Calculated properties

When ordered In<sub>0.5</sub>Ga<sub>0.5</sub>Se (#84) is calculated with PET-OMat-S (machine-learned potential), the C<sub>11</sub> is 13.83 GPa, the C<sub>12</sub> is 2.00 GPa, the C<sub>13</sub> is 2.68 GPa, the C<sub>33</sub> is 28.50 GPa and the C<sub>44</sub> is -2.24 GPa.
When Ba<sub>2</sub>SrRuS<sub>6</sub> (#87) is calculated with DFT (PBEsol), the degree of spin polarisation around E<sub>F</sub> is -21.12 % and the largest single-site spin moment (m<sub>max</sub>) is 0.253 μ_B.
We ran MVS on HfPdAgAl (P-43m) and found that its calculated electronic band gap is 0.00 eV.
When HfMoZr<sub>4</sub>N<sub>6</sub> (#6) (+1.2% [001] uniaxial strain) is calculated with r2SCAN+rVV10, the density of states within about 0.4 eV of the Fermi energy is 0.312 states/eV per atom, the E<sub>strain</sub> is 1.653 meV per atom and the applied uniaxial stress (σ > 0 for tension) is 3.859 GPa.
When lanthanum yttrium oxide (#187) is calculated with HSE06+BSE, the n(589 nm) with excitonic effects is 1.931.
When AgAlGeSe4 (I-4) is calculated with DFT-LDA, the calculated electronic band gap is 1.15 eV. Experiment gives AgAlGeSe4 (phase not stated) a band gap of 2.02 eV.
We ran HSE06 hybrid DFT on barium metaniobate (#51) and found that its calculated E<sub>g</sub> (direct) is 3.882 eV. Experimentally, BaNb2O6 (C2221) has a band gap of 3.84 eV (powder, diffuse reflectance).
When chromium titanium aluminum carbide (#194) (uniaxial ε_[0001] = +2%, ε<sub>⊥</sub> = 0) is calculated with HISS, the density of states within about 0.4 eV of the Fermi energy is 0.177 states/eV per atom, the degree of spin polarisation around E<sub>F</sub> is -23.72 % and the largest single-site spin moment (m<sub>max</sub>) is 2.365 μ_B.
We ran PET-OMat-S (machine-learned potential) on bcc lithium and found that its V/N is 20.2 Å³ per atom. Measurements on it find a volume of 21.61 Å³/atom (293 K, diffraction).
We ran PET-MAD-S 1.6+D3(BJ) (machine-learned potential) on tetradymite-type Sb<sub>2</sub>SeTe<sub>2</sub> (applied [1-100]–[0001] shear of +1.8%) and found that its E<sub>strain</sub> is 0.483 meV per atom and its shear stress τ is 0.276 GPa.
When ordered In<sub>0.5</sub>Al<sub>0.5</sub>Sb (#8) is calculated with r2SCAN meta-GGA, the V/N is 25.6 Å³ per atom.
When In<sub>3</sub>B<sub>2</sub>N<sub>5</sub> (#12) is calculated with DFT (PBEsol), the density of states within about 0.2 eV of the Fermi energy is 0.092 states/eV per atom.
When Sr2CoTaO6 (Fm-3m) is calculated with DFT (PBEsol), the median photon energy hν for optical transitions is 5.498 eV.
We ran DFT (PBEsol) on Ag<sub>5</sub>Ga<sub>4</sub> (#139) and found that its ΔE<sub>f</sub> is -0.02 eV atom⁻¹.
We ran HSE06 hybrid DFT on AgZnGaS<sub>3</sub> (#8) (+1% biaxial strain parallel to (001)) and found that its calculated electronic band gap is 1.89 eV.
When CaInVF6 (P312) is calculated with r2SCAN meta-GGA, the V/N is 17.6 Å³ per atom.
We ran HSE06 hybrid DFT on B8 barium oxide and found that its V/N is 20.4 Å³ per atom.
We ran EAM (force field) on Co4PdCu (P-6) and found that its C<sub>44</sub> is 50.42 GPa, its ν (Hill average) is 0.352, its polycrystalline P-wave velocity is 5.019 km s⁻¹, its polycrystalline shear wave velocity is 2.398 km s⁻¹ and its elastic-constant Debye temperature T<sub>D</sub> is 351.5 K.
When CdMoN2 (P63mc) (on the lattice of ZnMoN2) is calculated with HSE06 hybrid DFT (remark: doubtful), the calculated E<sub>g</sub> (direct) is 1.664 eV.
When ScAsS<sub>4</sub> (#82) is calculated with HISS+SOC (remark: without LO-TO splitting), the highest-frequency Γ mode without LO–TO splitting is 440 cm-1.
When Mg2Y3 (P4/mmm) is calculated with DFT (PBEsol), the density of states within about 0.2 eV of the Fermi energy is 1.301 states/eV per atom.
When Co3CuNi2 (P3m1) is calculated with DFT (PBEsol), the ΔE<sub>f</sub> is 0.04 eV atom⁻¹.
We ran r2SCAN meta-GGA on In<sub>6</sub>WO<sub>12</sub> (#148) ((11-20)-plane biaxial strain: +1.5%, cell clamped out of plane) and found that its calculated E<sub>g</sub> (direct) is 2.552 eV.
We ran r2SCAN0 on chalcopyrite copper aluminum diselenide (+1% [001] uniaxial strain) (remark: doubtful: the differences between the cells may be largely numerical noise or rounding) and found that its calculated electronic band gap is 3.27 eV. In experiments on unstrained CuAlSe2 (chalcopyrite, I-42d), the band gap is 2.67 eV (298 K).
When NaCrTe<sub>2</sub> (#166) (with the lattice vectors of AgCrTe<sub>2</sub>) is calculated with DFT (PBEsol) (remark: doubtful: the result may have an error that comes from the set-up or the analysis), the C<sub>13</sub> is 45.02 GPa.
We ran AM05 on Ta<sub>2</sub>NbC<sub>3</sub> (#65) and found that its density of states within about 0.4 eV of the Fermi energy is 0.314 states/eV per atom.
When CsRbAgBi (#40) is calculated with HSE06 hybrid DFT, the calculated E<sub>g</sub> (direct) is 1.250 eV, the shear modulus (VRH average) is 5.58 GPa, the polycrystalline Young's modulus (Hill) is 14.71 GPa, the energy relative to the P21/m phase is 5.38 meV per atom, the ν (Hill average) is 0.317 and the polycrystalline P-wave velocity is 2.012 km s⁻¹.
We ran r2SCAN meta-GGA on CoCu3Al3 (R3m) and found that its theoretical density is 6.175 g/cm^3, its mean distance to the closest neighbouring atom is 2.522 Å, its lattice constant a is 2.693 Å, its lattice parameter c is 42.47 Å and its Co-site bond length averaged over the 12 nearest neighbours is 2.580 Å.
We ran rev-vdW-DF2 on PdHF6 (C2/m) and found that its V/N is 12.0 Å³ per atom.
We ran DFT (PBEsol) on Ti<sub>5</sub>Pb (#65) (+0.5% biaxial strain parallel to (001)) and found that its V/N is 17.7 Å³ per atom.
When sodium hexafluoroiridate(IV) (#162) (+1% biaxial strain parallel to (0001)) is calculated with HSE06 hybrid DFT, the ε<sub>⊥</sub> (normal to the (0001) plane) is -0.990 %.
When CaMn<sub>3</sub>SiGe<sub>3</sub>O<sub>12</sub> (#148) is calculated with HSE06 hybrid DFT (remark: not the ground state), the largest single-site spin moment (m<sub>max</sub>) is 4.402 μ_B.